Simulation summary

We ran r²SCAN on alpha-Sr2VO4 (I4/mmm) and found that its atomic volume is 13.1 Å³ per atom. In experiments on it, the volume is 13.22 Å³/atom (diffraction).
When LiAgF2 (R-3m) ([1-100] axis strained uniaxially by -2%) is calculated with RPBE, the atomic volume is 13.6 Å³ per atom.
We ran PBE on Pb4ZnSnTe6 (P-3m1) and found that its atomic volume is 33.0 Å³ per atom.
We ran PBEsol on OsSnO (Pmn21) (+1.2% biaxial strain in the (001) plane) and found that its atomic volume is 15.5 Å³ per atom.
When cubic BaZrO3 is calculated with PET-OMat-S (machine-learned potential), the atomic volume is 15.2 Å³ per atom. Measurements on it find a volume of 14.73 Å³/atom (diffraction).
When Cd3Mg3S5Te (P3m1) is calculated with PBEsol, the atomic volume is 25.0 Å³ per atom.
When HfSiC2 (P3m1) ((11-20) in-plane biaxial strain of -1%) is calculated with PBE, the atomic volume is 13.1 Å³ per atom.
We ran MACE-MPA-0+D3(BJ) (machine-learned potential) on cubic BaSnO3 (Pm-3m) (started as P4mm) and found that its atomic volume is 14.4 Å³ per atom. Measurements on BaSnO3 (Pm-3m) find a volume of 13.87 Å³/atom (diffraction).
When CuVSSe (Pmm2) is calculated with MACE-MPA-0 (machine-learned potential), the atomic volume is 20.4 Å³ per atom.
When Rb2Ba3Sr3 (R3m) is calculated with AM05, the atomic volume is 56.8 Å³ per atom.
We ran PET-MAD-S 1.6+D3(BJ) (machine-learned potential) on NaCl-type GaN and found that its atomic volume is 9.3 Å³ per atom. As measured, GaN (P63mc) has a volume of 11.52 Å³/atom (diffraction).
When TiSe (P6_3/mmc) ((0001) in-plane biaxial strain of -2.4%) is calculated with rev-vdW-DF2, the atomic volume is 16.5 Å³ per atom. In experiments on unstrained TiSe (P63/mmc), the volume is 17.06 Å³/atom (diffraction).
When AgHfS2 (R3m) is calculated with PBE, the atomic volume is 19.4 Å³ per atom.
We ran MACE-MPA-0 (machine-learned potential) on half-Heusler CoMnSb and found that its atomic volume is 16.8 Å³ per atom.
When GaAs is calculated with LAK, the atomic volume is 23.9 Å³ per atom. Experiment gives it a volume of 22.59 Å³/atom (diffraction).
When MnCo3 (R-3m) is calculated with PBEsol, the atomic volume is 11.0 Å³ per atom.